{"formula": "SnZrI5Cl", "sg": "P1", "xc": "GGA-PBEsol", "longitudinal wave speed cL in a polycrystal [km/s]": 2.287, "polycrystalline transverse sound velocity [km/s]": 1.325, "elastic Debye temperature θD [K]": 130.8}
{"formula": "BeMgZn2Te4", "sg": "P-42m", "xc": "BEEF-vdW", "longitudinal wave speed cL in a polycrystal [km/s]": 3.832, "polycrystalline transverse sound velocity [km/s]": 2.101, "elastic Debye temperature θD [K]": 226.0}
{"formula": "Fe", "sg": "Fm-3m", "case": "at 5 GPa", "xc": "PET-OMAD-S (machine-learned potential)", "longitudinal wave speed cL in a polycrystal [km/s]": 7.970, "polycrystalline transverse sound velocity [km/s]": 4.692, "elastic Debye temperature θD [K]": 725.9, "measured": "Fe (Im-3m) at ambient pressure: longitudinal speed of sound = 5950 m/s (298 K, electrolytic iron); Fe (cubic) at ambient pressure: transverse speed of sound = 3.23 km/s (0 K); Fe (α, Im-3m) at ambient pressure: Debye temperature = 470 K"}
{"formula": "cubic SrLaIr4", "sg": "No. 216", "xc": "PET-OMat-S (machine-learned potential)", "longitudinal wave speed cL in a polycrystal [km/s]": 3.946, "polycrystalline transverse sound velocity [km/s]": 1.915, "elastic Debye temperature θD [K]": 238.6}
{"formula": "monoclinic Li2BaCaSbAs", "sg": "No. 12", "xc": "GGA-PBEsol", "remark": "doubtful: it relaxed to a cell whose proportions differ from the given one's by over 8%", "longitudinal wave speed cL in a polycrystal [km/s]": 4.299, "polycrystalline transverse sound velocity [km/s]": 2.656, "elastic Debye temperature θD [K]": 298.8}
{"formula": "TaV2 Laves phase", "sg": "No. 227", "xc": "PET-OMAD-S (machine-learned potential)", "longitudinal wave speed cL in a polycrystal [km/s]": 4.762, "polycrystalline transverse sound velocity [km/s]": 2.127, "elastic Debye temperature θD [K]": 292.4, "measured": "Debye temperature = 295 K (polycrystal, from elastic constants, resonant ultrasound spectroscopy)"}
{"formula": "monoclinic ZnGaAlS2O2", "sg": "No. 5", "xc": "HISS", "longitudinal wave speed cL in a polycrystal [km/s]": 5.881, "polycrystalline transverse sound velocity [km/s]": 3.235, "elastic Debye temperature θD [K]": 423.0}
{"formula": "tetragonal Y2TaVO8", "sg": "No. 119", "xc": "GGA-PBEsol", "longitudinal wave speed cL in a polycrystal [km/s]": 6.096, "polycrystalline transverse sound velocity [km/s]": 2.930, "elastic Debye temperature θD [K]": 408.9}
{"formula": "orthorhombic HfTiC", "sg": "No. 31", "xc": "GGA-PBEsol", "longitudinal wave speed cL in a polycrystal [km/s]": 5.953, "polycrystalline transverse sound velocity [km/s]": 3.369, "elastic Debye temperature θD [K]": 458.0}
{"formula": "c-TiS2", "xc": "GGA-PBEsol", "longitudinal wave speed cL in a polycrystal [km/s]": 5.315, "polycrystalline transverse sound velocity [km/s]": 3.066, "elastic Debye temperature θD [K]": 383.2, "measured": "TiS2 (P-3m1): Debye temperature = 234 K (calorimetric, from T^3 term below 7 K, low-temperature heat capacity)"}
{"formula": "cubic Cs2RbIrO6", "sg": "No. 225", "xc": "MACE-MPA-0+D3(BJ) (machine-learned potential)", "longitudinal wave speed cL in a polycrystal [km/s]": 2.834, "polycrystalline transverse sound velocity [km/s]": 1.299, "elastic Debye temperature θD [K]": 161.1}
{"formula": "monoclinic Ta3MoW2B6", "sg": "No. 5", "xc": "GGA-PBEsol", "longitudinal wave speed cL in a polycrystal [km/s]": 6.596, "polycrystalline transverse sound velocity [km/s]": 3.887, "elastic Debye temperature θD [K]": 583.0}
{"formula": "cubic MnPt7", "sg": "No. 225", "xc": "GGA-PBEsol", "remark": "not the ground state", "longitudinal wave speed cL in a polycrystal [km/s]": 4.388, "polycrystalline transverse sound velocity [km/s]": 2.102, "elastic Debye temperature θD [K]": 286.3}
{"formula": "rhombohedral Ba2CoSn", "sg": "No. 160", "xc": "GGA-PBEsol", "longitudinal wave speed cL in a polycrystal [km/s]": 2.076, "polycrystalline transverse sound velocity [km/s]": 0.942, "elastic Debye temperature θD [K]": 93.86}
{"formula": "orthorhombic Cs2H4AsP", "sg": "No. 44", "xc": "DFT-LDA", "longitudinal wave speed cL in a polycrystal [km/s]": 2.962, "polycrystalline transverse sound velocity [km/s]": 1.740, "elastic Debye temperature θD [K]": 211.4}
{"formula": "monoclinic Na2LaBiSe2S2", "sg": "No. 10", "xc": "GGA-PBEsol", "longitudinal wave speed cL in a polycrystal [km/s]": 3.725, "polycrystalline transverse sound velocity [km/s]": 2.134, "elastic Debye temperature θD [K]": 239.3}